Simulation summary

crystal & symmetry & system & functional & remark & result & experimental value \\
\hline
Ga2Al2As3Bi & Pm & +0.5% uniaxial strain along [100] & PBE & - & a 7.279 Å; lattice parameter b 4.176 Å; lattice parameter c 7.267 Å; density 5.006 g/cm³; avg. NN distance r$_{NN}$ 2.525 Å; shortest center-to-vertex distance in the Al coordination polyhedron 2.473 Å & - \\
monoclinic indium vanadate & C2/m, no. 12 & - & PBEsol & - & a 10.32 Å; lattice parameter b 9.437 Å; lattice parameter c 7.066 Å; density 4.590 g/cm³; avg. NN distance r$_{NN}$ 1.773 Å; β (conventional cell) 104.9 ° & a = 10.271, b = 9.403, c = 7.038 Å (powder X-ray diffraction, on the paper's own axes); InVO4 (phase not stated): density = 4.61 g/cm³ (crystalline phase) \\
PdTeSe & P3m1, no. 156 & - & PBE+D3(BJ) & - & a 3.912 Å; lattice parameter c 14.58 Å; density 8.070 g/cm³; avg. NN distance r$_{NN}$ 2.608 Å; shortest center-to-vertex distance in the Te coordination polyhedron 2.651 Å; largest Te–ligand distance in the first coordination shell 2.660 Å & - \\
PbCd2SSe2 & P-3m1 & - & PBE & - & a 4.105 Å; lattice parameter c 10.10 Å; density 7.006 g/cm³; avg. NN distance r$_{NN}$ 2.869 Å & - \\
tantalum(V) nitride & Cmcm, no. 63 & - & PBE & - & a 3.906 Å; lattice parameter b 10.31 Å; lattice parameter c 10.35 Å; density 9.769 g/cm³; avg. NN distance r$_{NN}$ 2.008 Å; shortest center-to-vertex distance in the N coordination polyhedron 1.961 Å & a = 3.893, b = 10.264, c = 10.264 Å (diffraction, on the paper's own axes), density = 9.85 g/cm³ \\
Na$_{6}$CoO$_{4}$ & P4$_{2}$/nmc, no. 137 & - & PBE+U & - & a 7.481 Å; lattice parameter c 5.490 Å & - \\
titanium monosilicide & Cmmm, no. 65 & +1.6% axial strain in the [001] direction & PBEsol & - & a 3.592 Å; lattice parameter b 4.105 Å; lattice parameter c 3.845 Å; density 4.449 g/cm³; avg. NN distance r$_{NN}$ 2.631 Å; shortest center-to-vertex distance in the Si coordination polyhedron 2.631 Å & unstrained TiSi (FeB type, Pnma): density = 4.34 g/cm³ \\
SnSi7C8 & P3m1 & +1.5% uniaxial strain along [11-20] & PBE & - & a 3.161 Å; lattice parameter c 20.71 Å; density 3.778 g/cm³; avg. NN distance r$_{NN}$ 1.905 Å; shortest center-to-vertex distance in the Sn coordination polyhedron 2.058 Å; largest Sn–ligand distance in the first coordination shell 2.214 Å & - \\
GeSi5N8 & Pm & -3% biaxial strain in the (001) plane & PBE & - & a 7.486 Å; lattice parameter b 2.866 Å; lattice parameter c 7.815 Å; density 3.666 g/cm³; avg. NN distance r$_{NN}$ 1.730 Å; shortest center-to-vertex distance in the Si coordination polyhedron 1.711 Å & - \\
infinite-layer CaCuO$_{2}$ & - & - & LDA & - & a 3.786 Å; lattice parameter c 3.097 Å; density 5.074 g/cm³; avg. NN distance r$_{NN}$ 2.031 Å; shortest center-to-vertex distance in the Ca coordination polyhedron 2.446 Å; largest Ca–ligand distance in the first coordination shell 2.446 Å & a = 3.853, c = 3.177 Å (powder) \\
W$_{2}$MoO$_{9}$ & P$\bar{3}$m1, no. 164 & -0.75% (0001) biaxial strain & PBEsol & - & a 5.329 Å; lattice parameter c 6.629 Å; density 6.189 g/cm³; avg. NN distance r$_{NN}$ 1.892 Å; shortest center-to-vertex distance in the Mo coordination polyhedron 1.888 Å; largest Mo–ligand distance in the first coordination shell 1.888 Å & - \\
YbAu2In & Fm-3m & - & PBEsol & doubtful & a 6.828 Å; avg. NN distance r$_{NN}$ 2.956 Å; shortest center-to-vertex distance in the Au coordination polyhedron 2.956 Å; largest Au–ligand distance in the first coordination shell 2.956 Å & a = 6.86 Å \\
hexagonal GdCu$_{5}$ & - & -1% (0001) biaxial strain & PBEsol & - & a 4.937 Å; lattice parameter c 4.060 Å; density 9.201 g/cm³; avg. NN distance r$_{NN}$ 2.536 Å; shortest center-to-vertex distance in the Gd coordination polyhedron 2.851 Å; largest Gd–ligand distance in the first coordination shell 3.196 Å & unstrained GdCu5 (P6/mmm): a = 5.01, c = 4.12 Å (diffraction) \\
TaNiSi & F-43m & - & PBEsol & - & a 5.611 Å; density 10.06 g/cm³; avg. NN distance r$_{NN}$ 2.430 Å & - \\
GdRhAg$_{12}$ & Fm$\bar{3}$c, no. 226 & - & PBE+U & - & a 13.01 Å & - \\
Pb$_{2}$NbZrO$_{6}$ & P4/mmm, no. 123 & +2% (001) biaxial strain & PBE & - & a 4.219 Å; lattice parameter c 8.167 Å; density 7.934 g/cm³; avg. NN distance r$_{NN}$ 2.234 Å; shortest center-to-vertex distance in the Pb coordination polyhedron 2.926 Å; largest Pb–ligand distance in the first coordination shell 2.983 Å & - \\
GaAlN$_{2}$ & P3m1, no. 156 & - & PBE & - & a 3.172 Å; lattice parameter c 15.42 Å; density 4.624 g/cm³; avg. NN distance r$_{NN}$ 1.924 Å; shortest center-to-vertex distance in the N coordination polyhedron 1.908 Å; largest N–ligand distance in the first coordination shell 1.986 Å & - \\
Ni$_{2}$PAs & Amm2, no. 38 & +4.5% axial strain in the [010] direction & PBEsol & - & a 4.857 Å; lattice parameter b 3.652 Å; lattice parameter c 17.85 Å; density 7.025 g/cm³; avg. NN distance r$_{NN}$ 2.323 Å; shortest center-to-vertex distance in the P coordination polyhedron 2.265 Å & - \\
Ba$_{2}$SrTi$_{3}$O$_{9}$ & Amm2, no. 38 & -1.2% (001) biaxial strain & PBEsol & - & a 3.888 Å; lattice parameter b 5.551 Å; lattice parameter c 17.01 Å; density 5.880 g/cm³; avg. NN distance r$_{NN}$ 2.060 Å; shortest center-to-vertex distance in the Sr coordination polyhedron 2.653 Å & - \\
Sn$_{3}$Ge$_{4}$Si$_{3}$ & Cm, no. 8 & -1.6% (100) biaxial strain & PBE & - & a 13.88 Å; lattice parameter b 4.138 Å; lattice parameter c 10.13 Å; density 4.748 g/cm³; avg. NN distance r$_{NN}$ 2.505 Å; shortest center-to-vertex distance in the Sn coordination polyhedron 2.579 Å & - \\
TiRu2IrO8 & P2/m & +1.6% uniaxial strain along [100] & PBE & - & a 4.631 Å; lattice parameter b 3.106 Å; lattice parameter c 9.025 Å; density 7.294 g/cm³; avg. NN distance r$_{NN}$ 1.980 Å; shortest center-to-vertex distance in the Ru coordination polyhedron 1.965 Å & - \\
MnFe$_{2}$Ni$_{3}$ & Pmmm, no. 47 & -3.6% (100) biaxial strain & PBEsol & - & a 2.515 Å; lattice parameter b 3.415 Å; lattice parameter c 7.125 Å; density 9.300 g/cm³; avg. NN distance r$_{NN}$ 2.373 Å; shortest center-to-vertex distance in the Ni coordination polyhedron 2.368 Å & - \\
kesterite CZTS & - & -1% (001) biaxial strain & PBEsol & - & a 5.329 Å; lattice parameter c 10.91 Å; density 4.713 g/cm³; avg. NN distance r$_{NN}$ 2.301 Å; shortest center-to-vertex distance in the Cu coordination polyhedron 2.274 Å; largest Cu–ligand distance in the first coordination shell 2.276 Å & unstrained Cu2ZnSnS4 (kesterite, I-4): a = 5.434, c = 10.868 Å (powder, X-ray diffraction); unstrained Cu2ZnSnS4 (tetragonal, I-4): density = 4.49 g/cm³ \\
ScGeSe2I & I-4m2 & -2.4% biaxial strain in the (001) plane & PBEsol & - & a 4.113 Å; lattice parameter c 16.80 Å; density 4.701 g/cm³; avg. NN distance r$_{NN}$ 2.649 Å; shortest center-to-vertex distance in the Se coordination polyhedron 2.544 Å; largest Se–ligand distance in the first coordination shell 2.704 Å & - \\